A-site-ordered perovskite NdCu3Fe4O12: theory against experiment

Volume: calculated: r2SCAN 9.8 Å³/atom; r2SCAN+U 10.14 Å³/atom; r2SCAN+U+rVV10 10.06 Å³/atom | expt.: 9.92 Å³/atom (300 K, diffraction)